{"compound": "Cd31RuO16Te16", "space_group": "C2", "method": "DFT-r2SCAN", "volume [Å³/atom]": 23.7}
{"compound": "natisite-type Na₂TiGeO₅", "method": "DFT-r2SCAN", "volume [Å³/atom]": 12.6, "experimental value": "volume 12.71 Å³/atom (diffraction)"}